DFT results

Within DFT-PBEsol, FeRhSi (P-62m) is found to have a formation enthalpy of -0.47 eV per atom.

Within DFT-PBEsol, Ga substituting for Ge (site 4 of 6) in Ge6STe5 (P1) (1 in 12) is found to have a lattice constant a of 4.137 Å, a cell length b of 7.134 Å, a lattice constant c of 10.85 Å, an average bond length at the dopant site (6 nearest neighbors) of 2.949 Å and a relative change in volume per atom of -1.351 %.

an anti-PbCl2-type cesium selenide(001) slab (thickness t = 21.4 Å) was studied in HSE06@PBE, where its IP equals 3.45 eV.

HfSTe (P-6m2) was studied in PBE+D3(BJ), where its lattice constant a equals 3.612 Å and its lattice constant c equals 13.00 Å.

Within DFT-r2SCAN, HfNi₂Sb (P6₃/mmc, #194) is found to have a formation enthalpy of -0.56 eV per atom.

Within DFT-PBEsol, a hafnium oxide(100) slab (Pca2₁, #29) (thickness t = 10.5 Å) is found to have an IP of 3.93 eV.

In experiments on bulk SiO2 (P42/mnm), the optical gap is 8.75 eV (single crystal, 290 K, optical absorption threshold). A (0001)-oriented surface of quartz (silica) (P3₂21, #154) (thickness t = 9.1 Å) was studied in HSE06@PBE, where its calculated lowest direct band-gap energy E_dir equals 5.703 eV.

A film, in (10-10) orientation, of MgIn₅ (~10 Å thick ({11-20} of the parent hexagonal lattice), outermost In replaced by Al) was studied in r²SCAN+D3(BJ)-ATM, where its workfunction equals 3.97 eV.

Within DFT-PBE, a neutral Si vacancy (site 1 of 9) in Si3C (P3m1) (36-atom cell) is found to have an electronic DOS in a window of about ±0.4 eV centered on the Fermi energy of 0.245 states/eV per atom.

Within DFT-PBE, the (100) surface of Al4N3F3 (C2) (8.2 Å film) is found to have an avg. NN distance rNN of 1.858 Å, a distance between the top and bottom atomic planes of the slab of 7.908 Å and a shortest interatomic distance of 1.769 Å.

Hf2TiS3Se3 (Cm) was studied in r²SCAN+D3(BJ), where its average interlayer spacing equals 5.992 Å.

A (010) film of Hg2ZnTe3 (about 13 Å thick ({110} on the underlying cubic axes)) was studied in DFT-PBEsol, where its electron affinity χ equals 4.11 eV.

Within rVV10, a 2D sheet of Bi₃SbSeTe₅ (Cm, #8) (1 layer thick) (remark: doubtful) is found to have a harmonic average of the effective mass of holes over crystal directions of 0.591 m_e.

Within DFT-PBE, ε-tantalum nitride (P-62m, #189) is found to have an electronic DOS in a window of about ±0.2 eV centered on the Fermi energy of 0.098 states/eV per atom.

In experiments on PtBi2 (Pa-3), the band gap is 0 eV (β, a metal, no gap). insizwaite (platinum dibismuthide) was studied in vdW-DF-cx, where its calculated band gap Eg equals 0.00 eV.

Within LAK, Na3Cl2Br (P-6m2) is found to have a conduction-band effective mass of 0.41 m_e.